DFT results

According to r²SCAN, LaAuZn2Ge (I4mm) has a resistivity times mean free path, ρλ (along c) of 18.60 10⁻¹⁶ Ω m².
According to PBEsol+D3(BJ), Mg₂KRbSb₂ (P4mm, tetragonal) has a hole mass (harmonic mean over directions) of 0.473 m_e.
According to WC, Au₂Nb (P6/mmm, hexagonal) has a density of states within about 0.2 eV of the Fermi level of 0.315 states/eV per atom and a mean Fermi velocity of 6.073 10⁵ m/s.
At the GGA-PBEsol level, Ga3PAs2 (P3m1) (remark: without LO-TO splitting) shows a top optical phonon of 354 cm⁻¹.
According to r2SCANh, SnGe₃O₈ (C2/m, monoclinic) has a calculated band gap of 3.1 eV.
At the r2SCAN+D3(BJ) level, Fr2Cu2TiTe4 (C222) shows a hole mass (harmonic mean over directions) of 0.972 m_e.
According to r2SCAN+SOC, NbNiCo4 (F-43m) has a net moment of 1.0 μB per atom.
According to GGA-PBEsol, CuNiY₂ (Amm2, orthorhombic) has a density of 6.220 g/cm³, a mean distance to the nearest neighbour of 2.690 Å, a lattice constant a of 4.295 Å, a lattice constant b of 3.701 Å, a lattice constant c of 10.08 Å and a mean distance from the Y site to its 7 nearest neighbours of 2.889 Å.
According to r²SCAN, Ga₂Ir₃Sr (P6/mmm, hexagonal) has a lowest optical phonon at the zone centre (negative if imaginary) of -87.84 cm⁻¹.
At the r²SCAN level, Ti2BiSb3 (Fmm2) shows a density of states within about 0.4 eV of the Fermi level of 0.406 states/eV per atom.
According to GGA-PBEsol, TiVZn4 (F-43m) (remark: not the ground state) has a volume of 14 Å³ per atom.
When unstrained Ta4Ba5O15 (P-3m1) is measured, a = 5.789, c = 11.82 Å (298 K, powder X-ray diffraction). At the r²SCAN level, Ta₄Ba₅O₁₅ (P3̄m1, trigonal) (+2% equibiaxial strain in (0001)) shows a lattice constant a of 5.916 Å, a lattice constant c of 11.68 Å, a density of 7.740 g/cm³, a mean distance to the nearest neighbour of 2.104 Å, a shortest distance from Ba to its first shell of neighbours of 2.696 Å and a longest distance from Ba to its first shell of neighbours of 3.007 Å.
According to rVV10, VSe₂ (R3m, rhombohedral) (at p = 4 GPa) has a lowest optical phonon at the zone centre (negative if imaginary) of 127.1 cm⁻¹.
At the r²SCAN level, PtTiGe (Pnma, orthorhombic) (lattice parameters set to TiNiGe values) shows a mean distance to the nearest neighbour of 2.392 Å and a mean distance from the Pt site to its 12 nearest neighbours of 2.689 Å.
According to GGA-PBEsol, WTa₂B₆ (R3̄m, rhombohedral) has a bulk modulus of 320 GPa.
According to mBEEF, MnCo (Pmma) (+1% biaxial strain in the (001) plane, other dimensions held) has a calculated band gap of 0.0 eV.
According to r²SCAN, Al₄P₃As (P4̄m2, tetragonal) (+1.6% [100] uniaxial strain) has a volume of 21 Å³ per atom.
At the r²SCAN level, AlIn₂AsSb₂ (I4̄m2, tetragonal) (+3% equibiaxial strain in (001)) shows a strain normal to the (001) plane of -3.149 %.
At the r²SCAN level, SnGe₅C₂ (R3m, rhombohedral) (+0.75% equibiaxial strain in (0001)) shows a strain normal to the (0001) plane of -0.237 %.
According to DFT-LDA, Al₄Mn₄SiGe₃ (I4mm, tetragonal) (remark: doubtful: it includes the strain energy of another functional's geometry) has an energy of mixing from MnAlGe and MnAlSi in the P4/nmm structure of 4.213 meV/atom.
According to GGA-PBEsol, KSbTe2 (C2/c) (remark: doubtful) has a hole mass (harmonic mean over directions) of 1.237 m_e.
At the HSE level, La2SeSCl2 (Pmn21) shows a mean electron mass of 0.62 electron masses.
According to SevenNet-l3i5 (machine-learned potential), GaAu₂Ti (P6₃/mmc, hexagonal) has a lowest optical phonon at the zone centre (negative if imaginary) of 31.64 cm⁻¹.
At the rev-vdW-DF2 level, 2H-SnS₂ (shear strain of +1.5% between the [112̄0] and [11̄00] directions) shows an energy relative to the unstrained cell of 0.720 meV/atom and a shear stress of 0.665 GPa.